Simulation summary

Crystal & Space group & System & Functional & Theoretical VBM–CBM gap [eV] & lab value \\
\hline
CoFe4 & P-3m1 & - & HSE06 & 0.00 & - \\
AlRu3Ta4(110) surface & P4/mmm & 10.6-Å-thick slab & HSEsol & 0.00 & - \\
IrCuS2(11-20) surface & R-3m & 7.1-Å-thick slab & rev-vdW-DF2 & 0.29 & - \\
Cu2NaKTe2 & P-3m1 & - & GGA-PBEsol & 0.64 & - \\
Y3CTe(110) surface & Cmcm & 14.6-Å-thick slab & HISS & 0.00 & - \\
Ru4MoTi5(110) surface & P4/mmm & 8.6-Å-thick slab & HSE06 & 0.00 & - \\
Nb3Al2 & P4/mbm & (100) surface, 10.4 Å film & HSE12s & 0.00 & - \\
Sc5CO5(100) surface & C2/m & 9.4-Å-thick slab & GGA-PBEsol & 0.00 & - \\
Ga4Co3(0001) surface & R-3m & 19.2-Å-thick slab & HSE06 & 0.00 & - \\
NiPtFe2 & I4/mmm & - & BEEF-vdW & 0.00 & - \\
CrIr5 & P-62m & (10-10) surface, 16.2 Å film & HSE06 & 0.00 & - \\
Al3PtCa & Fmm2 & - & HSE06 & 0.00 & - \\
TaAs2(100) surface & I4/mmm & 10.2-Å-thick slab & HSE06 & 0.00 & - \\
full-Heusler Fe2TiSi & - & - & HSE06 & 1.96 & Fe2TiSi (full Heusler L2_1, Fm-3m): band gap 0.4 eV (film, 300 K, optical absorption) \\
MgBi2O6 & P42/mnm & (001) surface, 19.6 Å film & HISS+SOC & 2.40 & bulk MgBi2O6 (P42/mnm): band gap 1.8 eV (powder, optical band gap) \\
AlCuMg2 & - & (0001) film, about 13 Å thick, orientation given in the ordered crystal's axes, with calcium in place of the outermost magnesium & LDA & 0.00 & - \\
InNiBi & F-43m & (110) surface, 11.2 Å film & HSE06 & 0.00 & - \\
ZrSe5 & Cmcm & - & vdW-DF2 & 0.00 & - \\
CaBiO2I & I4mm & (100) surface, 6.0 Å film & optB86b-vdW & 0.62 & - \\
CuCsSe(100) surface & Cmcm & 10.9-Å-thick slab & HSE06 & 1.83 & - \\
Tl2MgCl4 & C2/m & - & HISS & 4.61 & - \\
Hf2RuSi2 & C2/m & (010) surface, 4.0 Å film & HISS & 0.00 & - \\
HfAg4 & I4/mmm & - & HSE06 & 0.00 & - \\
RuBe2(10-10) surface & P63/mmc & 3.7-Å-thick slab & r²SCAN & 0.00 & bulk RuBe2 (phase not stated): band gap 0 eV (a metal, no gap) \\
B19 IrW(001) surface & Pmma & 4.8-Å-thick slab & LDA (VWN) & 0.00 & - \\
AuTa5(100) surface & Cmmm & 6.9-Å-thick slab & HISS & 0.00 & - \\
YSI & Pmmn & sheet, 1 layer thick & HSE06+D3 & 3.82 & - \\
Zn4NiZr5(101) surface & P4/mmm & 9.6-Å-thick slab & HSE06 & 0.00 & - \\
MoWGeSi3 & Cmcm & - & HSE06 & 0.00 & - \\
MgSc2Mn & P4/mmm & (110) surface, 4.5 Å film & GGA-PBEsol & 0.00 & - \\
FeTaB & P-62m & - & GGA-PBEsol & 0.00 & - \\
Pb3O4(100) surface & Pbam & 6.8-Å-thick slab & HSE06 & 2.74 & bulk Pb3O4 (red lead, P42/mbc): band gap 2.25 eV \\